Computed values

Q: What does PBEsol give for the AlBiCa2O6 (010) surface in P21/c (thickness t = 8.4 Å)?
A: The ionization energy is 5.9 eV.

Q: What does r2SCAN+rVV10 give for the Cu2GeSSe2 (100) surface in Cmc21 (thickness t = 5.8 Å)?
A: The E_vac − E_CBM is 4.3 eV.

Q: What does AM05 give for Ba3MgSr5 in Imm2 (remark: doubtful: it includes the strain energy of another functional's geometry)?
A: The ΔE_mix vs. I4/mmm Ba8Mg and I4/mmm Sr8Mg is -2.246 meV/atom.

Q: What does r2SCAN give for a neutral Zn-on-Mg antisite (next to 8 Au and 4 Zn) in Mg2PdAu4Zn in P4/mmm (32-atom cell)?
A: The near-Fermi-level density of states (DOS, window half-width ≈ 0.4 eV) is 0.289 states/eV per atom.

Task: estimate the MACE-MPA-0 (machine-learned potential) result for Cl6Li2RbY in R-3 (remark: without LO-TO splitting).
Answer: top zone-centre optical mode 326 cm-1

Q: What does rVV10 give for indium replacing platinum in PtSe3TeTi in P3m1 (substitution level 1/4)?
A: The near-Fermi-level density of states (DOS, window half-width ≈ 0.4 eV) is 0.573 states/eV per atom.

Q: What does PBEsol give for bismuth replacing tin in Pt9ScSn2 in P4/mmm (substitution level 1/4)?
A: The ΔE_sub is 1.6 eV.

Task: estimate the LDA result for Zn2GeO4 in I-42d (remark: doubtful: it includes the strain energy of another functional's geometry).
Answer: formation energy -1.8 eV per atom

Task: estimate the HSE06 result for α-MoO3.
Answer: computed maximum bandgap in the neighbourhood of the Fermi energy 3.288 eV and computed electronic gap between occupied and empty levels 3.288 eV
When MoO3 (Pnma) is measured, the band gap is 3.0 eV (orthorhombic layered).

Task: estimate the rev-vdW-DF2 result for CuAl5 in P-3m1.
Answer: near-Fermi-level density of states (DOS, window half-width ≈ 0.4 eV) 0.393 states/eV per atom

Task: estimate the BEEF-vdW result for the (11-20) surface of In5P3As2 in R-3m (3.9 Å film) (remark: doubtful: it includes the strain energy of another functional's geometry).
Answer: surface formation energy 0.5 J m-2

Task: estimate the HSE06 result for CuHgIS in Pna21.
Answer: computed Eg (direct) 1.759 eV